Cd$_2$Li$_4$CS$_2$ in P4/mmm, under 1.5 GPa by PBE+D3 (remark: doubtful) → density of states within about 0.2 eV of the Fermi level 0.217 states/eV per atom
SnSSe, sheet by WC → ionization potential 6.22 eV
cubic CsPbF3 in Pm-3m by DFT-PBEsol → calculated band gap 2.60 eV
Al$_4$Sr in I4/mmm, +3% biaxial strain parallel to (110), zero out-of-plane strain by PW91 → density of states within about 0.2 eV of the Fermi level 0.275 states/eV per atom, energy relative to the unstrained cell 15.86 meV/atom, mean in-plane stress, positive in tension 3.495 GPa
ordered LiCl$_{0.5}$Br$_{0.5}$ in Amm2 by PET-OMat-S (machine-learned potential) → formation energy -1.72 eV per atom
ordered W$_{0.5}$Mo$_{0.5}$O$_3$ in Amm2 by DFT-PBE → calculated band gap 1.55 eV
Bi$_2$TiZr$_2$Mg in Immm, under biaxial strain of -1% in the (001) plane by DFT-PBE → longest distance from Ti to its first shell of neighbours 3.164 Å, strain normal to the (001) plane 0.678 %
yttrium monofluoride, isolated sheet by DFT (LDA) → work function 3.33 eV
AuNa$_3$O in Pm$\bar{3}$m by SCAN → volume 18.6 Å³ per atom
Ti$_2$ZnNiO$_6$ in R3 by WC (remark: doubtful: it includes the strain energy of another functional's geometry) → formation energy -2.29 eV per atom
zircon-type lutetium vanadate, under uniaxial strain of +4.5% in the [001] direction, other dimensions fixed by DFT-PBE (remark: without LO-TO splitting) → highest zone-center phonon frequency 850 cm⁻¹ [experimental value: unstrained LuVO4 (I41/amd): highest zone-centre phonon 901 cm⁻¹ (Raman)]
AlGa$_3$InP$_5$ in R3m by DFT-PBEsol → calculated band gap 1.10 eV